Simulation summary

Task: estimate the GGA-PBEsol result for TaWAs2 in Pmm2, #25.
Answer: volume 16.4 Å³ per atom

Q: What does DFT-LDA give for zinc-blende beryllium monosulfide in F-43m, #216 (+0.75% axial strain in the [001] direction)?
A: The volume is 13.8 Å³ per atom.

Q: What does r²SCAN give for TaNbO5 in Pmn21, #31 (+3% axial strain in the [001] direction)?
A: The volume is 14.1 Å³ per atom.

Task: estimate the DFT-LDA result for cubic gallium monophosphide.
Answer: volume 19.6 Å³ per atom
Measurements on GaP (F-43m) find a volume of 20.24 Å³/atom (diffraction).